Computed values

Bi$_{2}$NiSiS$_{6}$ (I4/mcm, #140) | r2SCAN+rVV10 | formation energy from the elements: -0.29 eV atom⁻¹
CrNiC (C2/m) | r²SCAN | formation energy from the elements: 0.17 eV atom⁻¹
BiCuInSe$_{4}$ (P3m1, #156) | r2SCAN+rVV10 | total magnetic moment per atom: 0.00 Bohr magnetons per atom
Y$_{6}$ZnGe$_{2}$S$_{14}$ (P3, #143) | HSE06 | total magnetic moment per atom: 0.00 Bohr magnetons per atom
MgNb$_{2}$Si (I4/mcm, #140) | r²SCAN | cell volume per atom: 16.9 A^3/atom
Ra$_{2}$BaIrO$_{6}$ (R$\bar{3}$, #148) | r²SCAN | largest atomic magnetic moment: 1.19 μB | spontaneous magnetization: 0.00 T | min(E$_{non}$-FM) − E$_{FM}$: -37 meV per magnetic atom
Mn3N (P-6m2) | PBEsol | D$_{calc}$: 8.18 g/cm^3 | energy relative to competing phases: 87 meV atom⁻¹ | electronic DOS g(E$_{F}$): 0.80 per eV per atom
TiO(CO$_{3}$) (P$\bar{1}$, #2) | r2SCAN+rVV10 | cell volume per atom: 10.8 A^3/atom
HfTa$_{2}$Co$_{9}$ (P$\bar{3}$m1, #164) | r²SCAN | cell volume per atom: 12.1 A^3/atom
Sn4Si (P41) | r²SCAN | total magnetic moment per atom: 0.00 Bohr magnetons per atom
CuFe2O2F4 (P42/mnm), transition: Néel | HSE06 fit to orders | mean-field Néel temperature T_N from HSE06 energy mapping: 307 K | θ$_{CW}$ (HSE06, fit to magnetic configurations): -213 K | magnon bandwidth W from a fit to HSE06 energies of magnetic configurations: 155 meV | magnon speed from a fit to HSE06 energies of magnetic configurations: 9.1 km/s
Mg2Nb3W5 (P4/nmm) | r²SCAN | formation energy from the elements: -0.03 eV atom⁻¹
VMn$_{2}$ (P$\bar{3}$m1, #164) | r²SCAN | D$_{calc}$: 6.38 g/cm^3 | energy relative to competing phases: 18 meV atom⁻¹ | cohesive energy: 3.85 eV atom⁻¹ | electronic DOS g(E$_{F}$): 0.53 per eV per atom
Ag$_{3}$VO$_{4}$ (C2/c, #15) | r²SCAN | D$_{calc}$: 6.30 g/cm^3 | energy relative to competing phases: -49 meV atom⁻¹ | cohesive energy: 4.34 eV atom⁻¹
copper metaborate (R-3, #148) | r2SCAN+U | incompressibility: 217 GPa
GeS$_{2}$ (Pca2$_{1}$, #29) | r2SCAN+rVV10 | cell volume per atom: 23.3 A^3/atom; vs observed: GeS2 (I-42d): volume = 22.88 Å³/atom (diffraction)
Ir(NO$_{2}$)$_{3}$ (R3, #146) | HSE06 | calculated electronic band gap: 4.29 eV
FeSn(SeO$_{3}$)$_{2}$ (P6$_{3}$/mmc, #194) | r2SCAN+U+rVV10 | total magnetic moment per atom: 0.00 Bohr magnetons per atom
BaC$_{2}$ (R$\bar{3}$m, #166) | r²SCAN | calculated electronic band gap: 0.00 eV
MnAs (P63/mmc) | r²SCAN | modulus of rigidity (G): 41 GPa | elastic modulus (E): 104 GPa
Sr3NiO5 (P-1) | r2SCAN+U | D$_{calc}$: 5.20 g/cm^3 | energy relative to competing phases: 33 meV atom⁻¹ | electronic DOS g(E$_{F}$): 0.15 per eV per atom
TaFeRuSi (F$\bar{4}$3m, #216), double counting: fixed, bands: r2scan, kelvin: 600 | r2SCAN+DMFT at 600 K with a fixed double counting | smaller of the magnetic-ion shares of the valence and conduction band edge states in DMFT, taken as 0 when no gap exists or a wide band sets it: 0.00 %
NaLi4Sc6Cr3O6(CO3)10 (P-3) | r²SCAN (remark: the magnetic order is undecided) | total magnetic moment per atom: 0.05 Bohr magnetons per atom
LiFeSiO4 (C2221), (110) surface | r²SCAN | surface energy σ: 0.94 J m⁻²
Cu$_{5}$FeGa$_{6}$O$_{13}$ (P$\bar{6}$m2, #187) | r2SCAN+U | D$_{calc}$: 6.03 g/cm^3 | energy relative to competing phases: 48 meV atom⁻¹
FeO (P21/c) | r2SCAN+U | total magnetic moment per atom: 0.00 Bohr magnetons per atom
ordered Cr$_{2}$Se$_{0.5}$S$_{2.5}$ (C2, #5) | r2SCAN+rVV10 | incompressibility: 106 GPa
cubic ZrO2 (Fm-3m), (111) surface | r²SCAN | surface energy σ: 1.06 J m⁻²; vs observed: ZrO2 (monoclinic, P21/c): mean surface energy = 1.9 J/m² (surface enthalpy, derived from calorimetric data)
HgV$_{2}$O$_{6}$ (Pbcn, #60) | r²SCAN | modulus of rigidity (G): 36 GPa | elastic modulus (E): 98 GPa
Mn$_{2}$NiGe$_{2}$ (P$\bar{6}$m2, #187) | r²SCAN | formation energy from the elements: -0.24 eV atom⁻¹
CaVO$_{3}$ (P2$_{1}$/c, #14) | r2SCAN+U | D$_{calc}$: 4.29 g/cm^3; vs observed: CaVO3 (perovskite type, Pnma): density = 4.291 g/cm³ (X-ray cell volume)
MoOBr2 (C2/c) | r2SCAN+U+rVV10 | calculated electronic band gap: 1.35 eV